Simulation summary

HfGeSi (F222) was studied in DFT-r2SCAN, where its DOS within ~0.2 eV of E_F equals 0.290 states/eV per atom.

bütschliite C2CaK2O6 was studied in DFT (LDA), where its hole effective mass (harmonic mean over directions) equals 2.015 m_e.

Within DFT-r2SCAN, C2SiZr (P3m1) is found to have an E_f of -0.19 eV/atom.

CsRbAu2 (Fm-3m) was studied in DFT-PBEsol, where its Hill-averaged shear modulus G_H equals 7.85 GPa, its E_Hill equals 20.58 GPa, its elastic stiffness c11 equals 24.37 GPa, its elastic stiffness c12 equals 15.07 GPa and its elastic stiffness c44 equals 11.14 GPa.

Within DFT (LDA), the Er-Cu-Al compound Er2CuAl3 (R-3m) (uniaxial [0001] strain of -1.6%) is found to have a DOS within ~0.2 eV of E_F of 3.918 states/eV per atom, a near-E_F spin polarization of -87.32 %, a largest single-site spin moment (m_max) of 2.403 μB, a strain energy of 2.016 meV/atom and a uniaxial stress (+ tensile, − compressive) of -1.996 GPa.

Within DFT-PBEsol, BaPbHf2O6 (Amm2) is found to have an E_f of -3.07 eV/atom.

Within HSE06@PBE, α-ClCs ((110) biaxial strain, ε_∥ = +1.5%, ε_⊥ = 0) is found to have a calculated E_g of 6.14 eV. Experiment gives unstrained ClCs (Pm-3m) a band gap of 8.3 eV.

Within DFT (LDA), zirconium tantalum carbide (ZrTaC2) (R-3m) (sheared by +3% between the [1-100] and [0001] axes) is found to have an average nearest-neighbor distance of 2.214 Å, a smallest first-neighbour distance of tantalum of 2.195 Å and a longest Ta–neighbour distance in the first coordination sphere of 2.238 Å.